| Compound | Symmetry | Case | measured | Theory | Remark | Result |
|---|---|---|---|---|---|---|
| cubic SF₆ | Im3̄m, #229 | at p = 8 GPa | SF6 (phase not stated) at ambient pressure: density 2.51 g/cm³ (solid) | HSE06+D3 | - | lattice constant a 5.328 Å; density 3.206 g/cm³; mean distance to the nearest neighbour 1.549 Å |
| monoclinic Ba₄PtP | P2/m, #10 | - | - | r2SCAN | - | lattice constant a 7.881 Å; lattice constant b 4.626 Å; lattice constant c 8.028 Å; density 4.399 g/cm³; mean distance to the nearest neighbour 3.131 Å; mean distance from Pt to its 6 nearest neighbours 3.161 Å |
| ScZrN | P-6m2 | -1.5% biaxial strain in the (11-20) plane | - | r2SCAN | - | lattice constant a 3.159 Å; lattice constant c 10.68 Å; density 5.346 g/cm³; mean distance to the nearest neighbour 2.344 Å; shortest distance from N to its first shell of neighbours 2.153 Å; longest distance from N to its first shell of neighbours 2.321 Å |
| GaGeTe | C2/m | +1.5% uniaxial strain along [100] | unstrained GaGeTe (rhombohedral, R-3m): density 5.3 g/cm³ (directly measured, below X-ray density) | r²SCAN+rVV10 | - | lattice constant a 7.122 Å; lattice constant b 4.037 Å; lattice constant c 11.89 Å; density 5.354 g/cm³; mean distance to the nearest neighbour 2.504 Å; shortest distance from Ge to its first shell of neighbours 2.426 Å |
| stannite Cu₂ZnSiTe₄ | - | - | a = 5.961, c = 11.789 Å (tetragonal), density 5.77 g/cm³ (stannite, 300 K, X-ray) | HSE06 | - | lattice constant a 5.998 Å; lattice constant c 11.97 Å; density 5.637 g/cm³; mean distance to the nearest neighbour 2.570 Å; shortest distance from Si to its first shell of neighbours 2.543 Å; longest distance from Si to its first shell of neighbours 2.543 Å |
| tetragonal LaAuSi | I4̄m2, #119 | - | - | r2SCAN | - | lattice constant a 4.306 Å; lattice constant c 15.19 Å; density 8.586 g/cm³; mean distance to the nearest neighbour 2.724 Å |
| cubic ZrCoNiZn | F4̄3m, #216 | uniaxial strain ∥ [111]: +1% | - | r2SCAN | - | lattice constant a 6.026 Å; density 8.325 g/cm³; mean distance to the nearest neighbour 2.600 Å; shortest distance from Zn to its first shell of neighbours 2.599 Å; longest distance from Zn to its first shell of neighbours 2.642 Å; mean transverse strain -0.294 % |
| tetragonal PtAg₈ | I4/mmm, #139 | - | - | r2SCAN | doubtful: the k-mesh, or the interpolation on it, may be too coarse | lattice constant a 8.670 Å; lattice constant c 4.062 Å |
| fluorite-type PtSn₂ | - | - | a = 6.425 Å (fluorite type) | r2SCAN | - | lattice constant a 6.484 Å; density 10.54 g/cm³; mean distance to the nearest neighbour 2.808 Å; shortest distance from Pt to its first shell of neighbours 2.808 Å; longest distance from Pt to its first shell of neighbours 2.808 Å |
| GdCuO2 | P63/mmc | - | - | PBEsol | - | lattice constant a 3.590 Å; lattice constant c 11.25 Å; density 6.688 g/cm³; mean distance to the nearest neighbour 1.923 Å; shortest distance from O to its first shell of neighbours 1.794 Å; longest distance from O to its first shell of neighbours 1.794 Å |
| MnFeNiGa | F-43m | at 2.5 GPa | MnFeNiGa (F-43m) at ambient pressure: a = 5.799 Å (powder X-ray diffraction) | r2SCAN | - | lattice constant a 5.693 Å; density 8.613 g/cm³; mean distance to the nearest neighbour 2.465 Å; shortest distance from Mn to its first shell of neighbours 2.465 Å; longest distance from Mn to its first shell of neighbours 2.465 Å; change in volume -1.328 % |
| hexagonal CaAuSb | P6₃mc, #186 | uniaxial strain ∥ [11̄00]: -1.2% | - | r2SCAN | - | lattice constant a 4.615 Å; lattice constant c 8.078 Å; density 7.926 g/cm³; mean distance to the nearest neighbour 2.862 Å; shortest distance from Au to its first shell of neighbours 2.710 Å; longest distance from Au to its first shell of neighbours 3.491 Å |